We ran r²SCAN+rVV10 on orthorhombic Sr2Bi2S5 in Pnma, #62 and found that its ΔH_f is -1.4 eV/atom. We ran r²SCANh on trigonal Ag18ScIn8Al9O36 in P-3m1, #164 and found that its ΔH_f is -1.7 eV/atom. We ran QSGW with the vertex on RuTeSe in P213 and found that its quasiparticle band gap from QSGW including vertex corrections is 1.07 eV and its lowest direct QP bandgap (QSGW incl. vertex correction) is 1.30 eV. When rhombohedral Sr5ZrTi4O15 in R-3m, #166 is calculated with hybrid DFT (HSE06), the theoretical SOC-corrected band gap is 3.51 eV. Experimentally, SrTi0.8Zr0.2O3 (alloy, Pm-3m) has a band gap of 3.19 eV (nanostructure, UV-visible absorption onset).